Compound  Symmetry  Method  Remark  Energy of formation [eV per atom]  experiment
Ag2MoI4O14  C2/c  RPBE  it relaxed far from the starting structure  -0.44  -
chalcopyrite MnGeAs2  -  vdW-DF-cx  -  0.07  -
C16 NiZr2  I4/mcm, no. 140  PBE0  -  -0.26  formation enthalpy = -93.5 kJ/mol (by direct synthesis calorimetry)
EuK2GeSe5  P21/c, no. 14  PBEsol  -  -1.04  -
orthorhombic Sb2Se3  Pnma, no. 62  BLYP  it relaxed far from the starting structure  -0.23  formation enthalpy = -127.6 kJ/mol (orthorhombic, 298 K)
natisite-type TiLi2GeO5  -  HSE06  -  -2.43  -
Cr2Ba3O8  R-3m, no. 166  B3LYP  -  -2.67  -
PrAlO3  R-3c  HSEsol  -  -3.50  -
monoclinic CrS  -  PBE  -  -0.52  formation enthalpy = -155.6 kJ/mol (monoclinic, 298 K)
Co2SiO4  Pnma  r²SCANh  -  -2.13  formation enthalpy = -1398.7 kJ/mol (orthorhombic, 298 K)
GdRu2  P63/mmc  PBE+D3  -  -0.26  formation enthalpy = -0.2249 eV/atom (powder, direct synthesis calorimetry)
Na2Ga2GeS6  Fdd2  revTPSS  -  -0.85  -